Compound & Symmetry & Functional & Calculated VBM–CBM gap [eV] & expt. \\
\hline
BiAu & P6_3/mmc, #194 & HSE06 with spin-orbit coupling & 0.00 & - \\
In3Pd5 & Pbam, #55 & r2SCAN & 0.00 & - \\
Ba3As4 & Fdd2, #43 & r2SCAN+rVV10 & 0.62 & - \\
orthorhombic magnesium tin nitride & - & HSE06 & 2.32 & MgSnN2 (alloy, Fm-3m): band gap 2.3 eV \\
Ba3AgCr4(PO4)8 & P1 & HSE06 & 1.88 & - \\
PdMn5S8 & F-43m, #216 & HSE06 & 0.00 & - \\
InMgLiO3 & Imm2, #44 & HSE06 & 4.27 & - \\
AlCaSr2O4F & Fmmm, #69 & DD-r2SCANH with spin-orbit coupling & 7.86 & - \\